Calculated properties

With r²SCAN, we obtain for the (0001) facet of Hf5Pb3B (space group P63/mcm, #193) a surface energy of 1.5 J/m2. Calculations on full-Heusler YPd2Bi with r²SCAN yield a magnetization M of 0.0 μB/atom. Calculations on O3-type sodium chromium oxide (gap: own, wavelength: 589, thickness: 500) with r²SCAN+U with independent particles and r²SCAN+U's gap, where absorption reaches 1 per μm (remark: by direct transitions alone, 0.30 eV above the indirect gap) yield an E(α = 1 μm⁻¹) of 3.65 eV. Calculations on DyCu4Ag (space group F-43m) with r²SCAN yield a cell volume per atom of 15 Å^3/atom. With r²SCAN, we obtain for the (001) facet of La4SbTe7 (space group P-4m2, #115) a r2SCAN molecular adsorption energy of H2O of -0.79 eV. With LDA, we obtain for La2Cu2Ag (space group Cmmm, #65) a cell volume per atom of 21 Å^3/atom. Calculations on calcium titanium trioxide (space group R-3, #148) with r²SCAN yield a cell volume per atom of 12 Å^3/atom. Measurements on CaTiO3 (Pnma) find a volume of 11.18 Å³/atom (298 K, diffraction). With LDA, we obtain for the (100) facet of tetragonal Nb4N3 a vacuum work function of 3.5 eV.